crystal & space group & case & method & remark & computed E$_{gap}$ [eV] & experimental value \\
\hline
A15 V3Sn & Pm-3n & +0.5% biaxial strain in the (001) plane & r2SCAN & - & 0.00 & unstrained V3Sn (A15, Pm-3n): band gap = 0 eV (a metal, no gap) \\
Ta$_4$Ag & I4/mmm, No. 139 & - & PBE & - & 0.00 & - \\
Ni$_4$HfZrSi$_4$ & Cmmm, No. 65 & +0.5% strain applied along the [010] axis & rSCAN & - & 0.00 & - \\
Pt2CuAl & P4/mmm & +1.5% uniaxial strain along [110] & PBEsol & - & 0.00 & - \\
CdZnS$_2$ & P3m1, No. 156 & - & PBE0@PBE & - & 3.01 & - \\
LiSbSe$_2$ & - & atomically thin sheet, strained -1% along both in-plane axes & HSE06+D3(BJ) & doubtful: the step to a band edge, which was taken from another method's bands, may not hold here & 0.00 & - \\
SnSi$_5$ & P2$_1$/m, No. 11 & (001) plane strained biaxially by -1% & r2SCAN & - & 0.28 & - \\
tetragonal PbTiO3 & P4mm & - & SCAN & - & 2.15 & - \\
VPtNi & Pmmm, No. 47 & (001) plane strained biaxially by -3% & PBEsol & - & 0.00 & - \\
BeZnO$_2$ & P3m1, No. 156 & -1% strain applied along the [1-100] axis & PBE0@PBE & - & 4.67 & - \\
lead dibromide & Pnma, No. 62 & +1% strain applied along the [100] axis & HSE06@PBE & - & 3.30 & - \\
ZrSi & F-43m & - & r2SCAN & doubtful: the gap is so narrow that the bands may be crossed or inverted & 0.12 & ZrSi (phase not stated): band gap = 0 eV (metallic, no gap) \\
chalcopyrite zinc germanium diarsenide & - & -3% strain applied along the [001] axis & PBE & - & 0.00 & unstrained ZnGeAs2 (chalcopyrite, I-42d): band gap = 1.15 eV (at Γ) \\
boron subphosphide & R-3m, No. 166 & - & HSE06 & - & 3.22 & band gap = 3.4 eV (rhombohedral, 298 K, indirect) \\
ZrTiO4 & P-4m2 & at 4 GPa & GW (G0W0@LDA) & - & 3.89 & ZrTiO4 (alloy, Pbcn) at ambient pressure: band gap = 3.65 eV (diffuse reflectance at room temperature) \\
cubic CsPbBr3 & Pm-3m & - & GW (G0W0@LDA) & - & 2.45 & - \\
Hf3Zr2TiN6 & C2/m & +3.6% uniaxial strain along [001], other dimensions held & PBE & - & 0.00 & - \\
Sr$_2$Cl$_2$BrI & R3m, No. 160 & - & GLLB-SC & - & 7.68 & - \\
CdCoF$_4$ & Cmmm, No. 65 & (110)-layered antiferromagnetic order & HSE03 & doubtful: the run may have ended in a false, metastable or unconverged electronic or spin state & 3.17 & - \\
delafossite copper indium oxide & - & (11-20) plane strained biaxially by +1.6% & PBEsol & - & 0.21 & - \\
Sr$_2$ZrSnO$_6$ & P4/mmm, No. 123 & - & vdW-DF-cx & - & 3.55 & - \\
KRbCu$_2$O$_3$ & R-3m, No. 166 & at p = 3 GPa & HSE06 & - & 0.00 & - \\
lithium chloride & P6$_3$mc, No. 186 & - & WC & - & 5.88 & LiCl (phase not stated): band gap = 9.4 eV (minimum gap) \\
InAlN$_2$ & P3m1, No. 156 & - & GW (G0W0@PBE) & - & 1.73 & Al0.5In0.5N (alloy, wurtzite, P63mc): optical gap = 2.56 eV (film, sputtered on sapphire, degenerate n-type 10^20-10^21 cm-3, Burstein-Moss shifted) \\